{"formula": "Ag₂Hg₂P₂Se₃S₅", "sg": "P1", "xc": "DFT (r2SCAN)", "conduction-band effective mass [m_e]": 0.25}
{"formula": "NaRbSe", "sg": "P4/nmm", "xc": "DFT (PBEsol)", "remark": "without LO-TO splitting", "highest Γ-point phonon frequency [1/cm]": 200}
{"formula": "Mg₄Mn₄Si₃Ge", "sg": "I4mm", "xc": "DFT (PBEsol)", "remark": "not the ground state", "enthalpy of formation [eV per atom]": -0.25}
{"formula": "LiCd₂GaS₄", "sg": "I-42m", "case": "-1.5% (001) biaxial strain", "xc": "hybrid DFT (HSE06)", "cell volume per atom [Å^3/atom]": 22.5}
{"formula": "ZrGeO₄", "sg": "Cmmm", "case": "-3% (001) biaxial strain", "xc": "MS2", "theoretical E_g (direct) [eV]": 1.845}
{"formula": "TaPt", "sg": "P4/mmm", "xc": "HISS", "D(E) averaged from about 0.4 eV below to about 0.4 eV above E_F [states/eV per atom]": 0.344, "maximum zone-centre vibrational frequency of the computational cell [1/cm]": 215.4}
{"formula": "LiO₂Cl", "sg": "Cmcm", "case": "at 1 GPa", "xc": "HSE06+D3", "cell volume per atom [Å^3/atom]": 13.3, "measured": "LiO2Cl (P42/ncm) at ambient pressure: volume 14.35 Å³/atom (293 K, diffraction)"}
{"formula": "SnPb₃S₃Se", "sg": "Pmmm", "xc": "mBEEF", "theoretical E_g [eV]": 0.21}
{"formula": "W", "sg": "Pm-3n", "xc": "DFT (PBEsol)", "polycrystalline longitudinal elastic wave velocity v_l [km s⁻¹]": 5.188, "v_t (polycrystal) [km s⁻¹]": 2.756, "elastic-constant Debye temperature T_D [K]": 364.1, "measured": "W (3-layer polytype, Im-3m): Debye temperature 310 K (calorimetric, Debye curve fitted where Cm = half of 3R); W (Pm-3n): longitudinal speed of sound 4.907 km/s (film, picosecond ultrasonics); W (bcc, Im-3m): transverse speed of sound 2879 m/s (polycrystal)"}
{"formula": "Zr₂GaBi₃", "sg": "P-4m2", "xc": "PET-OMat-S (machine-learned potential)", "C44 [GPa]": 50.54, "isotropic Poisson ratio (VRH)": 0.280, "polycrystalline longitudinal elastic wave velocity v_l [km s⁻¹]": 3.557, "v_t (polycrystal) [km s⁻¹]": 1.965, "elastic-constant Debye temperature T_D [K]": 223.1}
{"formula": "MgCd₂HgS₄", "sg": "Pm", "case": "uniaxially strained by -2.4% along [001]", "xc": "MS-PBEl", "ΔE vs. the undeformed cell [meV per atom]": 2.256, "applied uniaxial stress (σ > 0 for tension) [GPa]": -1.169}
{"formula": "Cu2GeSTeSe", "sg": "P21", "xc": "PET-MAD-S 1.6 (machine-learned potential)", "remark": "without LO-TO splitting", "highest Γ-point phonon frequency [1/cm]": 301}
{"formula": "KLaIn₂I₆", "sg": "R3", "xc": "DFT (PBEsol)", "elastic-constant Debye temperature T_D [K]": 69.29}
{"formula": "TiMo3C2N2", "sg": "P-3m1", "xc": "DFT (PBEsol)", "lowest optical-branch frequency at the BZ center (negative for an imaginary mode) [1/cm]": 143.3}
{"formula": "ZnSe", "sg": "R3m", "case": "-1% (0001) biaxial strain", "xc": "hybrid DFT (HSE06)", "cell volume per atom [Å^3/atom]": 22.8, "measured": "unstrained ZnSe (F-43m): volume 22.76 Å³/atom (diffraction)"}
{"formula": "ordered Ba₀.₂₅Ca₀.₇₅O", "sg": "P4/mmm", "xc": "SevenNet-l3i5+D3(BJ) (machine-learned potential)", "C44 [GPa]": 45.85, "isotropic Poisson ratio (VRH)": 0.255, "polycrystalline longitudinal elastic wave velocity v_l [km s⁻¹]": 6.237, "v_t (polycrystal) [km s⁻¹]": 3.578, "elastic-constant Debye temperature T_D [K]": 467.9}
{"formula": "Ti3NiCu8", "sg": "P-3m1", "xc": "BEEF-vdW", "cell volume per atom [Å^3/atom]": 13.3}
{"formula": "W₂CuPt", "sg": "P4/mmm", "xc": "DFT (PBEsol)", "theoretical E_g [eV]": 0.00}
{"formula": "CsAgMgTe₂", "sg": "I-4m2", "xc": "BLYP", "conduction-band effective mass [m_e]": 0.18}
{"formula": "Cs₂MgPbSe₂S₂", "sg": "C2", "xc": "optB86b-vdW", "energy of mixing ΔE_mix (reference states: Cs₂MgPbSe₄ and Cs₂MgPbS₄, both in space group I-42m) [meV per atom]": 4.521}
{"formula": "BaCaHf₂O₆", "sg": "Imm2", "xc": "GW (G0W0 from PBEsol)", "theoretical E_g (direct) [eV]": 5.763}
{"formula": "CdBeSe₂", "sg": "Cm", "xc": "HSE12s", "theoretical E_g [eV]": 2.56}
{"formula": "Cs4BeAs2", "sg": "R-3m", "xc": "MACE-MPA-0 (machine-learned potential)", "remark": "without LO-TO splitting", "highest Γ-point phonon frequency [1/cm]": 799}
{"formula": "Pt2In", "sg": "P-1", "xc": "hybrid DFT (HSE06)", "cell volume per atom [Å^3/atom]": 16.7}
{"formula": "RbMgTlF₄", "sg": "I4mm", "xc": "mBEEF", "enthalpy of formation [eV per atom]": -3.04}
{"formula": "SiP", "sg": "R-3m", "xc": "HSE06+D3(BJ)", "theoretical E_g [eV]": 0.60, "measured": "SiP (Cmc21): band gap 1.71 eV"}
{"formula": "Li₂H₆PtO₆", "sg": "P-3", "xc": "MACE-MPA-0+D3(BJ) (machine-learned potential)", "lowest optical-branch frequency at the BZ center (negative for an imaginary mode) [1/cm]": 169.1}
{"formula": "VPd₂Pt", "sg": "P4/mmm", "case": "(100) in-plane biaxial strain of -2.4%, no out-of-plane cell relaxation", "xc": "DFT (r2SCAN)", "average nearest-neighbour interatomic distance [Å]": 2.686, "minimum first-shell coordination distance d_min of V [Å]": 2.686, "largest V–ligand distance in the first coordination shell [Å]": 2.719}
{"formula": "ordered SnS₁.₅Te₀.₅", "sg": "P-3m1", "case": "+1% (0001) biaxial strain", "xc": "rVV10", "ΔE vs. the undeformed cell [meV per atom]": 1.609, "mean in-plane stress σ_∥ (positive = tensile) [GPa]": 0.967}
{"formula": "Ag₃Sn", "sg": "Pm-3m", "xc": "DFT (PBEsol)", "cell volume per atom [Å^3/atom]": 18.2, "measured": "Ag3Sn (Pmmn): volume 18.49 Å³/atom (diffraction)"}
{"formula": "AgAuSn₂", "sg": "P4/mmm", "xc": "DFT (LDA)", "remark": "doubtful", "mean Fermi speed [10⁵ m/s]": 8.729}
{"formula": "Be₂CdZn₃Te₆", "sg": "P3m1", "case": "shear strain of +4.5% between the [1-100] and [11-20] directions", "xc": "DFT (PBEsol)", "remark": "without LO-TO splitting", "highest Γ-point phonon frequency [1/cm]": 483}